DFT results

Formula; Symmetry; System; Theory; Result; observed
ZnMo3; Pm-3n; -; PET-OMat-S (machine-learned potential); ΔE_f 0.08 eV/atom; -
MoF6; Im-3m; at 6 GPa; PET-OMat-S+D3(BJ) (machine-learned potential); volume per atom 14.9 A^3/atom; MoF6 (Pnma) at ambient pressure: volume = 14.16 Å³/atom (diffraction)